Computed values

According to HSE06 with spin-orbit coupling, LiKSe (P4/nmm, tetragonal) has a calculated energy gap of 3.41 eV.
Measurements on PbO2 (P42/mnm) find an optical gap of 1.7 eV (β). According to DFT-r2SCAN, beta-lead(IV) oxide (P4_2/mnm, tetragonal) has a calculated energy gap of 0.00 eV.
At the DFT-HSE06 level, YSb3Te6 (R3m) shows a calculated energy gap of 0.73 eV.
At the r2SCAN+rVV10 level, BiSnCdSb (R3m, rhombohedral) shows a calculated energy gap of 0.00 eV.
According to DD-RSH-CAM with spin-orbit coupling, Cd7MgSe8 (F-43m, cubic) has a calculated energy gap of 2.15 eV.
At the DFT-r2SCAN level, Ir2Mg2Ge (Immm, orthorhombic) shows a calculated energy gap of 0.00 eV.
Experimentally, CoCr2O4 (Fd-3m) has a band gap of 2.5 eV (single crystal, 10 K, optical conductivity onset from reflectivity). At the r2SCANh level, spinel cobalt chromite (Fd-3m, cubic) shows a calculated energy gap of 3.15 eV.
According to DD-RSH-CAM with spin-orbit coupling, HfNaCsTe3 (C2/c, monoclinic) has a calculated energy gap of 2.24 eV.
As measured, MoB2 (phase not stated) has a band gap of 0 eV (a metal, no gap). According to DFT-r2SCAN, β-molybdenum diboride has a calculated energy gap of 0.00 eV.
At the DFT-r2SCAN level, Mo9NiSi6 (I-42m) shows a calculated energy gap of 0.00 eV.
At the GW (G0W0 from r2SCAN) level, MgS (F-43m) shows a calculated energy gap of 5.55 eV.
According to DFT-HSE06, spinel cadmium aluminate has a calculated energy gap of 4.49 eV.